Calculated properties

crystal & symmetry & system & experiment & method & result \\
\hline
triclinic C$_{5}$H$_{5}$NTe$_{3}$ & P$\bar{1}$, no. 2 & - & - & r²SCAN+D3(BJ) & volume per atom 15 A^3/atom \\
monoclinic Ba$_{2}$LaNbO$_{6}$ & C2/m, no. 12 & strained +1.5% in shear between [010] and [100] & - & PET-OMat-S (machine-learned potential) & ΔE vs. the undeformed cell 0.348 meV/atom; τ 0.454 GPa \\
trigonal molybdenum(VI) fluoride (MoF$_{6}$) & P$\bar{3}$1m, no. 162 & under an applied pressure of 2 GPa & - & rev-vdW-DF2 & calculated energy gap 3.9 eV \\
Mn3Pt & P-4m2 & +1.6% uniaxial strain along [100] & unstrained Mn3Pt (Pm-3m): volume 14.08 Å³/atom (diffraction) & DFT-PBEsol & volume per atom 13 A^3/atom \\